{"compound": "4H-tin(IV) sulfide", "space_group": "P63mc", "system": "I at the S position (site 2 of 2), 1 in every 16 substituted", "method": "rVV10", "calculated widest band gap in the vicinity of the Fermi level [eV]": 0.766, "calculated E_LUMO − E_HOMO [eV]": 0.000, "experiment": "undoped SnS2 (4-layer polytype, P63mc): band gap 2.22 eV (optical absorption)"}
{"compound": "chalcopyrite-type CuPN2", "system": "Pt at the P position, 10% Pt substitution", "method": "hybrid DFT (HSE06)", "calculated widest band gap in the vicinity of the Fermi level [eV]": 1.621, "calculated E_LUMO − E_HOMO [eV]": 0.803, "net magnetic moment of the simulation cell (spin only) [μB]": 1, "maximum spin magnetic moment on a single atom [μB]": 0.391}
{"compound": "GaSi3C3N", "space_group": "Pm", "system": "Ge substituting for C (site 2 of 3), 1 in 12", "method": "hybrid DFT (HSE06)", "calculated widest band gap in the vicinity of the Fermi level [eV]": 2.990, "calculated E_LUMO − E_HOMO [eV]": 2.990}
{"compound": "orthorhombic In3AlPSb3", "space_group": "Pmm2", "system": "neutral native P interstitial, 32-site supercell", "method": "hybrid DFT (HSE06)", "calculated widest band gap in the vicinity of the Fermi level [eV]": 0.504, "calculated E_LUMO − E_HOMO [eV]": 0.504, "net magnetic moment of the simulation cell (spin only) [μB]": 1, "maximum spin magnetic moment on a single atom [μB]": 0.222}